| Compound | Space group | Case | Theory | Remark | Result | observed |
|---|---|---|---|---|---|---|
| hexagonal AlCOSc | #186 | temperature: 300, carriers: holes, doping: 19 | r2SCAN | - | ratio of the best axis's peak power factor with holes at 300 K by AMSET to the worst axis's at that doping 7.4; peak figure of merit with holes at 300 K for an assumed lattice 0.59; holes' deformation potential 3.6 eV; electronic permittivity, as AMSET was given it 7.0; static permittivity, as AMSET was given it 19.2 | - |
| tetragonal N4ScZr4 | #87 | - | r2SCAN | - | phonon-limited resistivity at 300 K along the best direction in r2SCAN, with any correction for spin-orbit coupling 27.03 μΩ cm | - |
| tetragonal GeSi2V5 | #140 | - | phonons alone in r2SCAN, at 300 K | - | mean free path of electrons at 300 K in r2SCAN, with any correction for spin-orbit coupling 3.8 nm; phonon-limited resistivity at 300 K in r2SCAN, with any correction for spin-orbit coupling 43.85 μΩ cm | - |
| monoclinic CaFeLaO6Ta | #7 | - | HSE06 | - | calculated band gap 2.92 eV | - |
| orthorhombic AlC2Nb4 | #63 | - | r2SCAN | - | calculated band gap 0.00 eV | - |
| monoclinic NiSc2Si | #11 | - | r2SCAN+rVV10 | - | shear modulus 57 GPa; Young's modulus 144 GPa | - |
| monoclinic AlCdCuTe3 (22-1) surface | #9 | - | r2SCAN | - | surface energy 0.40 J/m2 | - |
| orthorhombic perovskite HfO3Sr | #62 | - | Meep, on r2SCAN with the gap of HSE06 | - | wire-grid extinction ratio at 193 nm 7.3 dB; wire-grid transmittance at 193 nm 53 % | - |
| orthorhombic HgLa3O | #74 | - | r2SCAN+rVV10 | - | density 8.26 g/cm³; energy above competing phases -7 meV/atom; cohesive energy 4.76 eV/atom; states at Fermi level 0.52 per eV per atom | - |
| GeSi2O6 | C2 | - | r2SCAN, of the electrons alone, at long wavelengths | - | birefringence 0.018; refractive index 1.598 | - |
| tetragonal CdMgS2 (113) surface | #115 | - | r2SCAN | - | surface energy 0.73 J/m2 | - |
| cubic Be4SeTe3 | #215 | temperature: 300, carriers: electrons, doping: 19 | phonons at Γ and the response to a field (r2SCAN+rVV10) | - | static permittivity, as AMSET was given it 8.1; polar phonon's effective energy 62 meV | - |
| orthorhombic Br2ClINb (103) surface | #71 | - | r2SCAN+rVV10 | may be polar | surface energy 0.27 J/m2 | - |
| cubic Ag2InMg | #225 | - | r2SCAN | - | spin polarisation of the current, negative for the minority spin 0.00 %; lowest plasma frequency of any direction 7.84 eV; highest plasma frequency of any direction 7.84 eV; resistivity times mean free path 12.0 10⁻¹⁶ Ω m²; resistivity times mean free path, along the best axis 12.0 10⁻¹⁶ Ω m²; resistivity times mean free path, along the worst axis 12.0 10⁻¹⁶ Ω m² | - |
| NiIrSi | F-43m | (331) surface, no spin | r2SCAN | - | surface energy 2.27 J/m2 | - |
| scheelite-type KO4Tc | - | - | r2SCAN | - | lattice thermal conductivity along a at 300 K by the Boltzmann equation in r2SCAN 0.91 W/(m K); lattice thermal conductivity along b at 300 K by the Boltzmann equation in r2SCAN 0.91 W/(m K); lattice thermal conductivity along c at 300 K by the Boltzmann equation in r2SCAN 0.89 W/(m K); free path beyond which half of the heat is carried at 300 K by the Boltzmann equation in r2SCAN 6.3 nm; mean lattice thermal conductivity with one isotope of each element at 300 K by the Boltzmann equation in r2SCAN 0.90 W/(m K); share of the heat-carrying phonons' scattering that is by four-phonon collisions at 300 K by the Boltzmann equation in r2SCAN 26.6 % | - |
| TmLu2Fe9 | R-3m | - | r2SCAN | - | volume 15.1 Å³/atom | - |
| cavoite (CaO7V3) | - | - | r2SCAN+U | - | bulk modulus 59 GPa | - |
| CsPrS2 | P63/mmc | (10-10) surface | r2SCAN+rVV10 | - | surface energy 0.57 J/m2 | - |
| ScMg8 | I4/mmm | - | phonons alone in r2SCAN, at 300 K | - | mean free path of electrons at 300 K in r2SCAN, with any correction for spin-orbit coupling 14.7 nm; phonon-limited resistivity at 300 K in r2SCAN, with any correction for spin-orbit coupling 11.28 μΩ cm | - |
| triclinic NiO3V | #2 | - | r2SCAN+U | without LO-TO splitting | highest zone-center phonon frequency 712 cm-1 | - |
| tetragonal Ca2N2Zn | #139 | - | an optimally tuned hybrid with spin-orbit coupling | - | calculated band gap 1.83 eV | band gap = 1.6 eV (crystalline Ca2N2Zn, powder) |
| Sr2Nb5O9 | P4/mmm | - | r2SCAN+rVV10 | - | width of the hyperbolic range of photon energy 0.46 eV; chroma C* 15; lightness L* 65; redness a* -8; yellowness b* 12; least plasma energy over polarisations 1.36 eV | - |
| triclinic La7O30Ta3W4 | #2 | - | HSE06 | - | formation energy -3.05 eV/atom | - |
| chalcopyrite AgAlTe2 | - | - | r2SCANh | - | volume 30.6 Å³/atom | volume = 29.31 Å³/atom (diffraction) |
| tetragonal Al2SeSi | #122 | - | rev-vdW-DF2 | - | density 2.82 g/cm³; energy above competing phases 55 meV/atom | - |
| tetragonal TaW7 (113) surface | #123 | - | r2SCAN+rVV10 | - | surface energy 4.20 J/m2 | - |
| tetragonal CaO3Ti | #140 | - | Meep, on r2SCAN with the gap of HSE06 | - | efficiency of a flat lens's zone at 532 nm 47.3 % | - |
| monoclinic AsBeGeP | #9 | - | r2SCAN | - | shear modulus 64 GPa; Young's modulus 154 GPa | - |
| La2CCl | R-3m | - | r2SCAN | - | shear modulus 34 GPa; Young's modulus 88 GPa | - |
| monoclinic GdNbO4 | #15 | - | r2SCAN | - | largest atomic moment 6.88 μB; magnetisation 0.00 T; lead of parallel spins over the best other order -1 meV per magnetic atom | - |
| elpasolite BiBr6Cs2Na | - | - | r2SCAN+rVV10 | - | density 4.46 g/cm³; energy above competing phases 8 meV/atom; cohesive energy 2.97 eV/atom | - |